Computed values

Q: What does WC give for CoNiCuAl3 (Cmcm)?
A: The calculated band gap is 0.00 eV.

Task: estimate the DFT (PBEsol) result for GaNbTe4 (P2/m).
Answer: calculated band gap 0.00 eV

Q: What does AM05 give for Sr4ScNbSe8 (C2/m) (at a pressure of 6 GPa)?
A: The calculated band gap is 0.00 eV.

Q: What does vdW-DF-cx give for indium(I) fluoride (Pm-3m)?
A: The calculated band gap is 0.00 eV.

Q: What does DFT (PBE) give for InCoF4 (P-43m) (same cell size and shape as InTiF4)?
A: The calculated band gap is 0.00 eV.

Task: estimate the DFT-LDA result for SnCSi2O8 (C2) (at a pressure of 6 GPa).
Answer: calculated band gap 2.89 eV

Q: What does PBE0 give for In4O4SeS (P-6m2) (+1% biaxial strain in the (0001) plane, other dimensions held)?
A: The calculated band gap is 0.61 eV.

Task: estimate the HSE06@PBE result for Sn2Ge3Si3 (Cm).
Answer: calculated band gap 0.70 eV

Q: What does DFT (PBE) give for PtAl (P4/mmm)?
A: The calculated band gap is 0.00 eV.
Measurements on PtAl (P213) find a band gap of 0 eV (a metal, no gap).

Q: What does HSE06@PBE give for Cs2SnCdI6 (P4/m)?
A: The calculated band gap is 1.16 eV.

Q: What does HSE06 hybrid DFT give for a sheet of SnGeSe2 (+0.8% uniaxial strain in its plane, at right angles to a shortest lattice vector) (remark: doubtful: the k-points may have missed a band edge, or a crossing of bands)?
A: The calculated band gap is 1.27 eV.

Task: estimate the HSE03 result for Ba2ZrTiO6 (Fm-3m) ((001) plane strained biaxially by +2%, remaining dimensions unchanged).
Answer: calculated band gap 3.50 eV
In the lab, unstrained Ba2ZrTiO6 (alloy, Pm-3m) shows a band gap of 3.3 eV (diffuse reflectance).

Q: What does HSE06 hybrid DFT give for LaAl3O6 (P3m1)?
A: The calculated band gap is 3.84 eV.

Task: estimate the GW (G₀W₀@PBEsol) result for marcasite-type ruthenium diarsenide (+3% isotropic strain within the (001) plane).
Answer: calculated band gap 0.60 eV
As measured, unstrained RuAs2 (Pnnm) has a band gap of 0.69 eV (powder, temperature-dependent resistivity).

Task: estimate the r2SCAN meta-GGA result for MgZrBi2 (R-3m) (uniaxial [0001] strain of +0.5%).
Answer: calculated band gap 0.00 eV

Task: estimate the HSE06@PBE result for In4AlBN6 (P3m1) (at a pressure of 8 GPa).
Answer: calculated band gap 1.18 eV

Q: What does DFT-LDA give for a free-standing 2D crystal of Zr4S5Se3 (in-plane strain: +3.2%, biaxial)?
A: The calculated band gap is 0.95 eV.

Task: estimate the DFT (PBE) result for zinc silicon nitride (R3m).
Answer: calculated band gap 0.74 eV

Q: What does HSE06@PBE give for Au2GaAlS4 (I-4) (at a pressure of 4.5 GPa)?
A: The calculated band gap is 1.40 eV.

Task: estimate the rVV10 result for AlBP2 (P-3m1).
Answer: calculated band gap 0.00 eV

Q: What does DFT (PBE) give for Au5Ag (P2/m) (-1.2% isotropic strain within the (001) plane)?
A: The calculated band gap is 0.00 eV.

Q: What does DFT-LDA give for Ta2Nb4AsP5 (Cm) (uniaxial [001] strain of +1%)?
A: The calculated band gap is 0.00 eV.

Task: estimate the HSE06@PBE result for Al4S3Se3 (P2/m) (uniaxial [100] strain of +0.75%).
Answer: calculated band gap 1.24 eV

Q: What does PBE0@PBE give for InGaPAs (P-4m2) (-0.75% isotropic strain within the (001) plane)?
A: The calculated band gap is 1.86 eV.

Task: estimate the HSE06@PBE result for Mg2ZnO3 (P-3m1) (-2.4% isotropic strain within the (0001) plane).
Answer: calculated band gap 5.16 eV

Task: estimate the MS2 result for a free-standing 2D crystal of HfSSe.
Answer: calculated band gap 1.02 eV

Q: What does revTPSS give for Co3Ni4Sn4 (P3m1)?
A: The calculated band gap is 0.00 eV.

Q: What does HSE06@PBE give for GaAlN2 (P3m1) (-1% isotropic strain within the (0001) plane)?
A: The calculated band gap is 4.13 eV.

Q: What does r2SCAN+rVV10 give for Pd6GeSi2 (P-62m) (+3% biaxial strain in the (0001) plane, other dimensions held)?
A: The calculated band gap is 0.00 eV.

Q: What does optB86b-vdW give for lead hafnium oxide (Amm2) ((100) plane strained biaxially by +2.4%, remaining dimensions unchanged)?
A: The calculated band gap is 2.68 eV.
Experiment gives unstrained PbHfO3 (perovskite, Pbam) a band gap of 3.4 eV (optical measurement).

Task: estimate the HSE06@PBE result for rock-salt silver monochloride (Fm-3m) (-3% isotropic strain within the (110) plane).
Answer: calculated band gap 2.21 eV
In the lab, unstrained AgCl (Fm-3m) shows a band gap of 3.33 eV.

Task: estimate the PBE+D3 result for BAlAsSb (R3m).
Answer: calculated band gap 0.80 eV